In experiments on Cu2S (P43212), the volume is 15.02 Å³/atom (diffraction). Within DFT-r2SCAN, Cu2S (P43212) is found to have a volume of 14.6 Å³/atom.
As measured, unstrained LiPd (P-6m2) has a volume of 13.85 Å³/atom (diffraction). Within DFT-PBEsol, LiPd (P-6m2) ((10-10) in-plane biaxial strain of +3%) is found to have a volume of 14.0 Å³/atom.
Within DFT-PBE, BaAlGe (P-6m2) ((0001) in-plane biaxial strain of +2.25%) is found to have a volume of 29.6 Å³/atom.
Within DFT-r2SCAN, InGeSbTe4 (I-4m2) (at a pressure of 4 GPa) is found to have a volume of 28.9 Å³/atom.
CdSnO2 (P4mm) (at a pressure of 1 GPa) was studied in DFT (LDA), where its volume equals 15.6 Å³/atom.
Within DFT-r2SCAN, WAs (P6_3mc) is found to have a volume of 17.3 Å³/atom.
ordered Ta0.5Nb0.5P (Imm2) (ordered Imm2 structure with 50% unlike-atom pairs) was studied in DFT-PBE, where its volume equals 15.9 Å³/atom.
PbAsO3 (Fm-3m) (at a pressure of 8 GPa) was studied in DFT-PBEsol, where its volume equals 11.8 Å³/atom.
Sr4N2O (I4/mmm) was studied in DFT-PBE, where its volume equals 22.0 Å³/atom.
Within DFT-PBEsol, NiPtAg6Cu8 (Pm) ((010) in-plane biaxial strain of -1.2%) is found to have a volume of 13.5 Å³/atom.
Ca2TiSnO6 (P4/mmm) (at 4 GPa) was studied in PET-OMAD-S (machine-learned potential), where its volume equals 11.9 Å³/atom.
ordered W0.5Mo0.5Co3 (P-6m2) ([0001] axis strained uniaxially by -2%) was studied in DFT-PBE, where its volume equals 11.4 Å³/atom.